First-principles data

CsLaSeTe (R3m)
functional: GGA-PBEsol
remark: without LO-TO splitting
highest zone-center phonon: 151 cm-1

ordered Ga0.25Al1.75NAs (R3m, rhombohedral)
functional: optB88-vdW
computed band gap: 0.00 eV

hcp nickel (P63/mmc, hexagonal)
functional: r²SCAN
density of states within about 0.2 eV of the Fermi level: 1.556 states/eV per atom
spin polarisation near the Fermi level: -81.41 %
largest spin moment on one atom: 0.785 μB
measured: Ni (fcc, Fm-3m): ordered moment = 0.6 μB (for Ni, 0 K, neutron diffraction)

bismuth phosphate (Cmcm, orthorhombic), external pressure of 8 GPa
functional: r²SCAN
lowest optical phonon at the zone centre (negative if imaginary): -30.42 cm⁻¹
mean electronic relative permittivity: 4.039
long-wavelength refractive index (mean over directions): 2.010

LaFClI (R3m), +0.75% biaxial strain in the (0001) plane
functional: HSE06+D3
computed band gap: 4.28 eV

ordered FeSn1.5Si0.5 (I4mm, tetragonal)
functional: AM05
remark: doubtful: it includes the strain energy of another functional's geometry
formation energy: 0.03 eV/atom

LuNi2Si2 (I4/mmm)
functional: PET-OMat-S (machine-learned potential)
remark: without LO-TO splitting
highest zone-center phonon: 435 cm-1

Al1 B1 N2 (P-4m2, tetragonal)
functional: LDA
volume: 7.9 Å³/atom

chalcopyrite cadmium germanium phosphide (I-42d, tetragonal), under uniaxial strain of -1.5% in the [001] direction
functional: HSE
computed band gap: 1.67 eV
measured: unstrained CdGeP2 (I-42d): band gap = 1.72 eV

GaAl2N3 (Immm), -2.4% uniaxial strain along [010], other dimensions held
functional: GGA-PBEsol
energy relative to the unstrained cell: 7.245 meV/atom
uniaxial stress, positive in tension: -11.43 GPa

BeZn3S4 (I-42m)
functional: GGA-PBEsol
elastic Debye temperature: 411.4 K

B1 Ir6 Y2 (Fm-3m, cubic)
functional: SevenNet-l3i5 (machine-learned potential)
formation energy: -0.62 eV/atom

Mg4 Rb1 Sr1 (F-43m, cubic), in the BaSrMg4 lattice
functional: LDA
remark: doubtful
density of states within about 0.2 eV of the Fermi level: 0.802 states/eV per atom

ordered Sn0.25Ge0.75 (R3m, rhombohedral)
functional: GFN1-xTB (tight binding)
volume: 26.2 Å³/atom

Cd1 Pb3 S4 (C2/m, monoclinic)
functional: HSE
remark: without LO-TO splitting
highest zone-center phonon: 252 cm-1

211 MAX phase vanadium aluminum carbide, under uniaxial strain of -2% in the [11-20] direction
functional: r²SCAN
lowest optical phonon at the zone centre (negative if imaginary): 111.8 cm⁻¹

ordered AgInSe0.5Te1.5 (C2, monoclinic)
functional: HSEsol
hole mass (harmonic mean over directions): 0.188 m_e
shear modulus (Hill average): 15.81 GPa
Young's modulus (Hill average): 42.72 GPa
Poisson's ratio (Hill average): 0.351
longitudinal speed of sound in a polycrystal: 3.384 km/s
transverse speed of sound in a polycrystal: 1.622 km/s

La1 Rh1 (P21/m, monoclinic)
functional: HSE
computed band gap: 0.00 eV

Al2 Nb1 Pt1 (P4/mmm, tetragonal), under uniaxial strain of -1.5% in the [001] direction
functional: WC
volume: 15.4 Å³/atom

In1 Pt1 Y2 (P4/mmm, tetragonal)
functional: GGA-PBEsol
elastic constant C33: 87.25 GPa
elastic constant C44: 42.10 GPa
Drude plasma energy (mean over directions): 4.182 eV
Drude plasma energy (in the basal plane): 4.378 eV
Drude plasma energy (along c): 3.758 eV
resistivity times mean free path, ρλ (mean over directions): 14.62 10⁻¹⁶ Ω m²

Si5 Sn1 (I-4m2, tetragonal), under uniaxial strain of +3% in the [001] direction
functional: HSE
computed smallest direct gap: 1.027 eV

B2 O4 Pt1 (C2/c, monoclinic)
functional: r²SCAN
mean distance from the Pt site to its 4 nearest neighbours: 2.196 Å

chalcopyrite silver indium sulfide
functional: GGA-PBEsol
shear modulus (Hill average): 16.32 GPa
Young's modulus (Hill average): 45.09 GPa
elastic constant C11: 75.65 GPa
elastic constant C12: 57.28 GPa
elastic constant C13: 56.97 GPa
elastic constant C33: 75.30 GPa

montroydite (mercuric oxide)
functional: r2SCAN+rVV10
remark: doubtful: it includes the strain energy of another functional's geometry
energy relative to the P3221 structure: -2.58 meV/atom

orthorhombic lanthanum yttrium oxide
functional: r2SCAN+D3(BJ)-ATM
volume: 15.2 Å³/atom

cinnabar (mercury sulfide) (P3221, trigonal), -4.5% biaxial strain in (10-10), no Poisson relaxation
functional: HSE06+D3(BJ)
computed band gap: 1.82 eV
measured: unstrained HgS (red HgS, P3121): band gap = 2.1 eV

Ge3C (P-4m2)
functional: HSE12+SOC
remark: doubtful: it includes the strain energy of another functional's geometry
energy of mixing from Ge and C in the Fd-3m structure: 573.1 meV/atom

Al1 N6 W5 (P3m1, trigonal)
functional: GGA-PBEsol
remark: without LO-TO splitting
highest zone-center phonon: 801 cm-1

TiTaAlC (P-3m1)
functional: r²SCAN
formation energy: -0.73 eV/atom

ordered Hf3Te0.5Se1.5 (Amm2, orthorhombic), +0.5% isotropic strain within the (001) plane
functional: rVV10
density of states within about 0.2 eV of the Fermi level: 0.388 states/eV per atom
energy relative to the unstrained cell: 0.827 meV/atom
mean in-plane stress, positive in tension: 1.099 GPa

Pt2NiZn (Cmmm)
functional: HSE12s
remark: doubtful: the cell isn't fully relaxed
lowest optical phonon at the zone centre (negative if imaginary): 65.35 cm⁻¹

Ni4 W1 (I4/m, tetragonal), +2.4% [110] uniaxial strain, lateral dimensions fixed
functional: HSE
density of states within about 0.2 eV of the Fermi level: 0.514 states/eV per atom
energy relative to the unstrained cell: 7.417 meV/atom
uniaxial stress, positive in tension: 8.489 GPa